First-principles data

| Crystal | Symmetry | Case | Method | Calculated E$_{g}$ (direct) [eV] | measured |
|---|---|---|---|---|---|
| BiSbSe3 | R3m | sheet, 2 layers | HSEsol | 0.798 | - |
| (100) silicon dioxide surface | Pna2$_{1}$ | 10.2 Å slab | RPBE | 2.446 | bulk SiO2 (P42/mnm): optical gap = 8.75 eV (single crystal, 290 K, optical absorption threshold) |